crystal & space group & case & functional & remark & result & experiment \\
\hline
AlIn$_{3}$P$_{2}$Sb$_{2}$ & R3m & under uniaxial strain of +0.5% in the [11$\bar{2}$0] direction & DFT-PBEsol & - & mean transverse strain -0.165 % & - \\
Hf2GeSiO8 & Cmm2 & - & MACE-MPA-0 (machine-learned potential) & - & lowest optical phonon at the zone centre (negative if imaginary) 102.0 cm⁻¹ & - \\
Li2ScVRh4 & R-3m & - & PET-OMat-S (machine-learned potential) & - & volume 13.9 Å³/atom & - \\
InP (indium phosphide) & P6$_{3}$/mmc & - & DFT-PBE & - & energy of formation 0.07 eV/atom & InP (F-43m): formation enthalpy -70.2 kJ/mol (give or take 0.023, from red phosphorus, at 298 K, by solution calorimetry in liquid tin) \\
HgAgO (mercury silver oxide) & F$\bar{4}$3m & - & DFT-r2SCAN & without LO-TO splitting & top optical phonon 154 cm-1 & - \\
intermetallic PtFe & P4/mmm & same cell size and shape as MnFe & DFT-PBEsol & - & density of states within about 0.2 eV of the Fermi level 1.193 states/eV per atom; mean Fermi velocity 5.108 10⁵ m/s; largest spin moment on one atom 0.000 μB & unstrained PtFe (CuAuI type, P4/mmm): ordered moment 2.8 μB (for Fe, 300 K, ordered, moment parallel to c, neutron diffraction) \\
Mn$_{6}$PbGaC$_{2}$ (manganese lead gallium carbide) & P4/mmm & - & SevenNet-0 (machine-learned potential) & without LO-TO splitting & top optical phonon 580 cm-1 & - \\
La$_{3}$YO$_{6}$ (lanthanum yttrium oxide) & Pm & -1.5% equibiaxial strain in (001) & DFT-PBEsol & - & volume 15.1 Å³/atom & - \\
Cd$_{4}$Te$_{3}$Se & P$\bar{4}$3m & -1.5% equibiaxial strain in (111) & HSE06@PBE & - & calculated band gap 1.40 eV & - \\
Ga2Al3As5 & C2 & - & DFT (LDA) & - & volume 22.3 Å³/atom & - \\
Ge$_{2}$ZrTiO$_{6}$ & P4/mmm & - & DFT (LDA) & - & mean electron mass 0.26 m_e & - \\
intermetallic ReFePdNi$_{5}$ & P4/mmm & - & DFT-PBE & - & volume 12.1 Å³/atom & - \\